SnSi₃ (space group Fmm2) (-1.5% biaxial strain parallel to (010)) was studied in SevenNet-l3i5 (machine-learned potential) (remark: without LO-TO splitting), where its highest Γ-point phonon frequency equals 457 cm^-1.
zinc-blende SiGe (space group F4̄3m) (+0.5% biaxial strain parallel to (001)) was studied in DFT (LDA) (remark: without LO-TO splitting), where its highest Γ-point phonon frequency equals 409 cm^-1. Experimentally, Si0.5Ge0.5 (diamond-type random alloy, Fd-3m) has a highest zone-centre phonon of 490 cm⁻¹ (film, 300 K, Raman scattering).
Li3VTe3S (space group R3m) was studied in SevenNet-l3i5 (machine-learned potential) (remark: without LO-TO splitting), where its highest Γ-point phonon frequency equals 471 cm^-1.
Cd₆SSe₂Te₃ (space group C2/m) was studied in PET-OMat-S (machine-learned potential) (remark: without LO-TO splitting), where its highest Γ-point phonon frequency equals 159 cm^-1.
Pb₂CGe (space group Cm) was studied in PET-MAD-S 1.6 (machine-learned potential) (remark: without LO-TO splitting), where its highest Γ-point phonon frequency equals 492 cm^-1.
NbWS₄ (space group P6̄m2) (+1.5% biaxial strain parallel to (0001)) was studied in PBE+D3(BJ) (remark: without LO-TO splitting), where its highest Γ-point phonon frequency equals 410 cm^-1.
Within DFT-PBE, hexagonal diamond silicon (+0.5% biaxial strain parallel to (101̄0)) (remark: without LO-TO splitting) is found to have a highest Γ-point phonon frequency of 495 cm^-1. Experimentally, unstrained Si (4-layer polytype, P63/mmc) has a highest zone-centre phonon of 516 cm⁻¹ (powder, Raman at room temperature).
Within DFT-PBEsol, Mg₂ZnO₃ (space group P3̄m1) (remark: without LO-TO splitting) is found to have a highest Γ-point phonon frequency of 615 cm^-1.
CdS (space group P63mc) (on the lattice of CdSe) was studied in DFT-PBEsol (remark: without LO-TO splitting), where its highest Γ-point phonon frequency equals 245 cm^-1. When CdS (F-43m) is measured, the highest zone-centre phonon is 246 cm⁻¹ (film, 4.1 nm, 100 K, in situ resonant Raman).
AgLiCl₂ (space group R3̄m) (-1% [0001] uniaxial strain) was studied in PBE+D3 (remark: without LO-TO splitting), where its highest Γ-point phonon frequency equals 315 cm^-1.
Within PET-OMat-S (machine-learned potential), C15 ZrMo2 (space group Fd-3m) (+1.6% biaxial strain in the (001) plane) (remark: without LO-TO splitting) is found to have a highest Γ-point phonon frequency of 313 cm^-1.
Within DFT-PBE, InScAl₂O₆ (space group P2₁/c) (remark: without LO-TO splitting) is found to have a highest Γ-point phonon frequency of 769 cm^-1.
Cu₂GaAlO₄ (space group P3̄m1) (under biaxial strain of +3% in the (0001) plane, other dimensions fixed) was studied in DFT-r2SCAN (remark: without LO-TO splitting), where its highest Γ-point phonon frequency equals 753 cm^-1.
Within DFT-r2SCAN, Al₅P₃As₂ (space group I4̄m2) (under biaxial strain of -2.25% in the (110) plane, other dimensions fixed) (remark: without LO-TO splitting) is found to have a highest Γ-point phonon frequency of 482 cm^-1.
Li₄In₂GaBi (space group R3̄m) was studied in MACE-MPA-0 (machine-learned potential) (remark: without LO-TO splitting), where its highest Γ-point phonon frequency equals 310 cm^-1.
Within PET-MAD-S 1.6+D3(BJ) (machine-learned potential), PbSnPAs (space group R3m) (on the lattice of PbSnPSb) (remark: without LO-TO splitting) is found to have a highest Γ-point phonon frequency of 354 cm^-1.
LaHg₂ (space group P6/mmm) was studied in DFT-PBEsol (remark: without LO-TO splitting), where its highest Γ-point phonon frequency equals 120 cm^-1.
Au3Cu (space group Pm-3m) (+2% uniaxial strain along [001], other dimensions held) was studied in DFT-PBEsol (remark: without LO-TO splitting), where its highest Γ-point phonon frequency equals 160 cm^-1.
HfGeO₄ (hafnium germanate) (space group I4̄m2) was studied in DFT-PBEsol (remark: without LO-TO splitting), where its highest Γ-point phonon frequency equals 740 cm^-1.
Within GFN1-xTB (tight binding), diamond-cubic tin (at 6 GPa) (remark: without LO-TO splitting) is found to have a highest Γ-point phonon frequency of 238 cm^-1. In the lab, Sn (alpha (diamond cubic), Fd-3m) shows a highest zone-centre phonon of 196.7 cm⁻¹ (film, 300 K, Raman mapping).
SrHfSb₂Te₂ (space group P4mm) (-1.5% biaxial strain parallel to (100)) was studied in DFT-PBEsol (remark: without LO-TO splitting), where its highest Γ-point phonon frequency equals 158 cm^-1.
Within DFT-PBEsol, Ga₄N₃P (space group P4̄3m) (remark: without LO-TO splitting) is found to have a highest Γ-point phonon frequency of 553 cm^-1.
Within PET-OMat-S (machine-learned potential), PbCdSSe (space group R3m) (remark: without LO-TO splitting) is found to have a highest Γ-point phonon frequency of 217 cm^-1.
Pb₃ZnS₂Se₂ (space group I4/mmm) was studied in PET-OMAD-S (machine-learned potential) (remark: without LO-TO splitting), where its highest Γ-point phonon frequency equals 174 cm^-1.